BiLaBa2O6 (space group C2/m, #12)
functional: DFT-r2SCAN
length of lattice vector a: 10.72 Å
unit-cell parameter b: 6.204 Å
length of lattice vector c: 6.271 Å
calculated density: 6.996 g cm⁻³
nearest-neighbor distance averaged over all atoms: 2.259 Å
conventional unit-cell parameter β: 125.1 °

MgSn2Pb2S5 (space group R3m, #160)
functional: DFT-r2SCAN
length of lattice vector a: 4.061 Å
length of lattice vector c: 50.48 Å
calculated density: 5.779 g cm⁻³
nearest-neighbor distance averaged over all atoms: 2.848 Å
minimum first-shell coordination distance d_min of S: 2.699 Å
d_max from S to its first coordination shell: 2.999 Å

CoFeAs (space group P-62m, #189)
functional: DFT-PBEsol
length of lattice vector a: 5.894 Å
length of lattice vector c: 3.544 Å
calculated density: 8.864 g cm⁻³
nearest-neighbor distance averaged over all atoms: 2.293 Å

pyrochlore calcium pyrotantalate
functional: DFT-r2SCAN
length of lattice vector a: 10.45 Å
calculated density: 6.445 g cm⁻³
nearest-neighbor distance averaged over all atoms: 2.055 Å
observed: a = 10.42 Å (pyrochlore)

TiVSi4 (space group F222, #22), -1.5% biaxial strain in the (001) plane
functional: DFT-r2SCAN
length of lattice vector a: 4.592 Å
unit-cell parameter b: 7.963 Å
length of lattice vector c: 8.458 Å
calculated density: 4.535 g cm⁻³
nearest-neighbor distance averaged over all atoms: 2.485 Å
minimum first-shell coordination distance d_min of V: 2.509 Å

ZnPt2Ge2 (space group P-3m1, #164), at 8 GPa
functional: DFT-r2SCAN
length of lattice vector a: 4.247 Å
length of lattice vector c: 5.109 Å
calculated density: 12.50 g cm⁻³
nearest-neighbor distance averaged over all atoms: 2.504 Å

MgGeP2 (space group Fdd2)
functional: DFT-r2SCAN
length of lattice vector a: 8.141 Å
unit-cell parameter b: 8.141 Å
length of lattice vector c: 10.62 Å
calculated density: 3.000 g cm⁻³
nearest-neighbor distance averaged over all atoms: 2.382 Å
observed: MgGeP2 (sphalerite, F-43m): density = 2.92 g/cm³ (298 K, X-ray)

Pt3Fe (space group I4/mmm, #139), -1.5% biaxial strain in the (001) plane
functional: DFT-PBEsol
length of lattice vector a: 3.798 Å
length of lattice vector c: 7.843 Å
calculated density: 18.82 g cm⁻³
nearest-neighbor distance averaged over all atoms: 2.686 Å
minimum first-shell coordination distance d_min of Pt: 2.686 Å
d_max from Pt to its first coordination shell: 2.730 Å
observed: unstrained Pt3Fe (isoferroplatinum, Pm-3m): density = 18.42 g/cm³ (calculated from X-ray cell)

Al3Hf4 (space group P6/mmm, #191), +1.5% biaxial strain in the (0001) plane
functional: DFT-r2SCAN
length of lattice vector a: 5.405 Å
length of lattice vector c: 5.361 Å
calculated density: 9.732 g cm⁻³
nearest-neighbor distance averaged over all atoms: 2.782 Å
minimum first-shell coordination distance d_min of Hf: 2.581 Å
d_max from Hf to its first coordination shell: 3.377 Å
observed: unstrained Al3Hf4 (P6/mmm): a = 5.334, c = 5.429 Å (powder), density = 9.844 g/cm³ (X-ray)

CH3SiNO (space group Pnma, #62), at 6 GPa
functional: r²SCAN+D3(BJ)
length of lattice vector a: 7.371 Å
unit-cell parameter b: 5.554 Å
length of lattice vector c: 6.394 Å
calculated density: 1.855 g cm⁻³
nearest-neighbor distance averaged over all atoms: 1.340 Å
minimum first-shell coordination distance d_min of N: 1.188 Å
observed: CH3SiNO (Pnma): a = 7.96, b = 6.52, c = 7.1 Å (single crystal, 138 K, single-crystal X-ray diffraction, on the paper's own axes)

NiYS3 (space group Pnma, #62), -3% biaxial strain in the (001) plane
functional: DFT-PBEsol
length of lattice vector a: 6.653 Å
unit-cell parameter b: 8.621 Å
length of lattice vector c: 5.972 Å
calculated density: 4.727 g cm⁻³
nearest-neighbor distance averaged over all atoms: 2.379 Å
minimum first-shell coordination distance d_min of Ni: 2.269 Å

Ru2Co4PtGeSi4 (space group I4mm)
functional: DFT-PBEsol
length of lattice vector a: 3.947 Å
length of lattice vector c: 18.09 Å
calculated density: 9.638 g cm⁻³
nearest-neighbor distance averaged over all atoms: 2.411 Å

FeLa2BaS5 (space group I4/mcm, #140), no spin
functional: DFT-r2SCAN
length of lattice vector a: 7.901 Å
length of lattice vector c: 13.51 Å
calculated density: 4.971 g cm⁻³
nearest-neighbor distance averaged over all atoms: 2.545 Å

W3Se2Te4 (space group P3m1, #156), +1.6% uniaxial strain along [1-100]
functional: r²SCAN+rVV10
length of lattice vector a: 3.497 Å
length of lattice vector c: 21.47 Å
calculated density: 8.994 g cm⁻³
nearest-neighbor distance averaged over all atoms: 2.664 Å
minimum first-shell coordination distance d_min of Se: 2.569 Å
d_max from Se to its first coordination shell: 2.585 Å

L12 Pd3Ti, +1.2% biaxial strain in the (111) plane
functional: DFT-r2SCAN
length of lattice vector a: 3.914 Å
calculated density: 10.17 g cm⁻³
nearest-neighbor distance averaged over all atoms: 2.749 Å
minimum first-shell coordination distance d_min of Pd: 2.749 Å
d_max from Pd to its first coordination shell: 2.786 Å
out-of-plane strain ε⊥ for the (111) orientation: -0.791 %
observed: unstrained Pd3Ti (Pm-3m): a = 3.82 Å (diffraction)

NaAu3HfTe4 (space group P-43m)
functional: DFT-HSE06
length of lattice vector a: 6.551 Å
calculated density: 7.695 g cm⁻³
nearest-neighbor distance averaged over all atoms: 2.771 Å
minimum first-shell coordination distance d_min of Te: 2.717 Å
d_max from Te to its first coordination shell: 2.957 Å

Ag2Cu7 (space group P-31m, #162)
functional: DFT-r2SCAN
length of lattice vector a: 4.580 Å
length of lattice vector c: 6.365 Å
calculated density: 9.486 g cm⁻³
nearest-neighbor distance averaged over all atoms: 2.538 Å
minimum first-shell coordination distance d_min of Cu: 2.486 Å
d_max from Cu to its first coordination shell: 2.679 Å

IrIn2 (space group Fddd), -3% biaxial strain in the (001) plane
functional: DFT-r2SCAN
length of lattice vector a: 5.199 Å
unit-cell parameter b: 9.599 Å
length of lattice vector c: 18.52 Å
calculated density: 12.13 g cm⁻³
nearest-neighbor distance averaged over all atoms: 2.715 Å
minimum first-shell coordination distance d_min of In: 2.697 Å

zinc orthovanadate (space group R-3m, #166), +1% biaxial strain in the (0001) plane
functional: DFT-HSE06
length of lattice vector a: 6.077 Å
length of lattice vector c: 13.76 Å
calculated density: 4.824 g cm⁻³
nearest-neighbor distance averaged over all atoms: 1.786 Å
minimum first-shell coordination distance d_min of Zn: 2.037 Å
d_max from Zn to its first coordination shell: 2.178 Å
observed: unstrained Zn3V2O8 (Cmce): density = 5000 kg/m³

MnTiVO4 (space group Cm), +1.6% biaxial strain in the (010) plane
functional: DFT-PBEsol
length of lattice vector a: 10.52 Å
unit-cell parameter b: 2.891 Å
length of lattice vector c: 5.401 Å
calculated density: 4.966 g cm⁻³
nearest-neighbor distance averaged over all atoms: 1.995 Å
minimum first-shell coordination distance d_min of O: 1.971 Å

Re7V2 (space group P-3m1, #164), -1.6% biaxial strain in the (0001) plane
functional: DFT-r2SCAN
length of lattice vector a: 4.268 Å
length of lattice vector c: 8.073 Å
calculated density: 18.33 g cm⁻³
nearest-neighbor distance averaged over all atoms: 2.598 Å
minimum first-shell coordination distance d_min of V: 2.601 Å
d_max from V to its first coordination shell: 2.704 Å

Cd3MgSeTe3 (space group P3m1, #156), -2.4% biaxial strain in the (0001) plane
functional: DFT-HSE06
length of lattice vector a: 4.440 Å
length of lattice vector c: 15.15 Å
calculated density: 5.287 g cm⁻³
nearest-neighbor distance averaged over all atoms: 2.736 Å
minimum first-shell coordination distance d_min of Mg: 2.753 Å
d_max from Mg to its first coordination shell: 2.792 Å

HgAg2SiSe3Te (space group Cm, #8), +1.5% biaxial strain in the (010) plane
functional: DFT-HSE06
length of lattice vector a: 8.629 Å
unit-cell parameter b: 8.251 Å
length of lattice vector c: 7.531 Å
calculated density: 6.050 g cm⁻³
nearest-neighbor distance averaged over all atoms: 2.476 Å
minimum first-shell coordination distance d_min of Se: 2.289 Å

C4H12F4O2S2Sn2 (space group P-1, #2)
functional: HSE06+D3
length of lattice vector a: 5.722 Å
unit-cell parameter b: 7.824 Å
length of lattice vector c: 7.881 Å
calculated density: 2.486 g cm⁻³
nearest-neighbor distance averaged over all atoms: 1.384 Å
observed: a = 5.672, b = 7.76, c = 7.88 Å (single crystal, 100 K, single-crystal X-ray diffraction, on the paper's own axes)